Calculated properties

At the PET-OMAD-S (machine-learned potential) level, Zr₂InAlC in P4/mmm shows a shear modulus (Hill average) of 65.46 GPa, a Young's modulus (Hill average) of 168.3 GPa, an elastic constant C11 of 263.9 GPa, an elastic constant C12 of 58.34 GPa, an elastic constant C13 of 81.50 GPa and an elastic constant C33 of 210.0 GPa. At the PET-OMAD-S (machine-learned potential) level, Sr₃CaN₂Br₂ in Pm shows a shear modulus (Hill average) of 31.39 GPa, a Young's modulus (Hill average) of 77.59 GPa, a highest zone-centre vibration of the computed cell of 410.0 cm⁻¹, an energy of mixing from Sr2NBr and Ca2NBr in the R-3m structure of 10.36 meV/atom, a Poisson's ratio (Hill average) of 0.236 and a longitudinal speed of sound in a polycrystal of 4.508 km/s. According to PET-OMAD-S (machine-learned potential), CsSrAs in P4/nmm has a shear modulus (Hill average) of 8.12 GPa, a Young's modulus (Hill average) of 21.30 GPa, an elastic constant C11 of 36.57 GPa, an elastic constant C12 of 5.34 GPa, an elastic constant C13 of 13.27 GPa and an elastic constant C33 of 32.39 GPa. At the PET-MAD-S 1.6 (machine-learned potential) level, Al₅PAs₄ in Imm2 shows a shear modulus (Hill average) of 41.35 GPa, a Young's modulus (Hill average) of 103.6 GPa, a Poisson's ratio (Hill average) of 0.253, a Vickers hardness (empirical estimate) of 6.244 GPa, a longitudinal speed of sound in a polycrystal of 6.023 km/s and a transverse speed of sound in a polycrystal of 3.464 km/s. According to PET-OMAD-S+D3(BJ) (machine-learned potential), Sb₄SSeTe₄ in Pm has a shear modulus (Hill average) of 24.38 GPa, a Young's modulus (Hill average) of 63.17 GPa and a Poisson's ratio (Hill average) of 0.295. At the PET-OMat-S (machine-learned potential) level, W₃NbC₂N₂ in Pmm2 shows a shear modulus (Hill average) of 209.3 GPa, a Young's modulus (Hill average) of 524.7 GPa, a Poisson's ratio (Hill average) of 0.254, a longitudinal speed of sound in a polycrystal of 6.847 km/s, a transverse speed of sound in a polycrystal of 3.933 km/s and an elastic Debye temperature of 590.5 K. According to PET-MAD-S 1.6 (machine-learned potential), InGaScAsS₃ in Cm has a shear modulus (Hill average) of 13.04 GPa, a Young's modulus (Hill average) of 34.11 GPa, a highest zone-centre vibration of the computed cell of 406.2 cm⁻¹, a Poisson's ratio (Hill average) of 0.308, a longitudinal speed of sound in a polycrystal of 3.603 km/s and a transverse speed of sound in a polycrystal of 1.898 km/s. At the PBEsol level, NaPbIrH6 in F-43m shows a shear modulus (Hill average) of 16.07 GPa, a Young's modulus (Hill average) of 42.95 GPa, an elastic constant C11 of 71.15 GPa, an elastic constant C12 of 29.93 GPa and an elastic constant C44 of 13.60 GPa. At the PET-MAD-S 1.6 (machine-learned potential) level, CdHg₂Zn₂S₅ in R3m shows a shear modulus (Hill average) of 18.77 GPa, a Young's modulus (Hill average) of 51.15 GPa, an elastic constant C11 of 83.32 GPa, an elastic constant C12 of 49.40 GPa, an elastic constant C13 of 45.71 GPa and an elastic constant C33 of 114.6 GPa. According to PET-OMat-S (machine-learned potential), Ti₃PtZn₂ in P3̄m1 has a shear modulus (Hill average) of 30.57 GPa, a Young's modulus (Hill average) of 84.79 GPa, an elastic constant C11 of 197.3 GPa, an elastic constant C12 of 102.2 GPa, an elastic constant C13 of 76.40 GPa and an elastic constant C33 of 218.7 GPa. According to PET-OMAD-S (machine-learned potential), MgZn4S3Se2 in R3m has a shear modulus (Hill average) of 26.78 GPa, a Young's modulus (Hill average) of 70.72 GPa, an elastic constant C11 of 104.7 GPa, an elastic constant C12 of 50.43 GPa, an elastic constant C13 of 39.34 GPa and an elastic constant C33 of 123.1 GPa. At the PET-OMAD-S (machine-learned potential) level, CsCl-type FeSi (at 9 GPa) shows a shear modulus (Hill average) of 145.1 GPa, a Young's modulus (Hill average) of 371.9 GPa, an elastic constant C11 of 445.1 GPa, an elastic constant C12 of 203.8 GPa, an elastic constant C44 of 164.1 GPa and a Poisson's ratio (Hill average) of 0.282. As measured, FeSi (P213) at ambient pressure has a shear modulus of 116.5 GPa (ultrasonic interferometry with synchrotron X-rays) and a Young's modulus of 312 GPa (polycrystal, 273 K, flexural resonance). At the PBEsol level, Na₂Au₂Ba₂Te₃Se in P1 shows a shear modulus (Hill average) of 8.48 GPa, a Young's modulus (Hill average) of 22.89 GPa, a highest zone-centre vibration of the computed cell of 223.5 cm⁻¹, an energy of mixing from NaAuBaSe2 and NaAuBaTe2 in the P2/c structure of 3.287 meV/atom, a Poisson's ratio (Hill average) of 0.350 and a longitudinal speed of sound in a polycrystal of 2.496 km/s. According to PBEsol, Ca₂PdO₄ in Cmmm has a shear modulus (Hill average) of 55.25 GPa, a Young's modulus (Hill average) of 140.8 GPa, a Poisson's ratio (Hill average) of 0.274, a longitudinal speed of sound in a polycrystal of 6.486 km/s and a transverse speed of sound in a polycrystal of 3.617 km/s. According to SevenNet-l3i5 (machine-learned potential), Mg₄S₂SeTe in I4̄2m has a shear modulus (Hill average) of 17.37 GPa, a Young's modulus (Hill average) of 46.07 GPa, an elastic constant C11 of 61.17 GPa, an elastic constant C12 of 37.05 GPa, an elastic constant C13 of 37.18 GPa and an elastic constant C33 of 54.30 GPa. According to PBEsol, B₆P₂AsSb₃ in P3m1 has a shear modulus (Hill average) of 100.9 GPa, a Young's modulus (Hill average) of 238.3 GPa, an elastic constant C11 of 261.4 GPa, an elastic constant C12 of 63.07 GPa, an elastic constant C13 of 41.31 GPa and an elastic constant C33 of 307.8 GPa.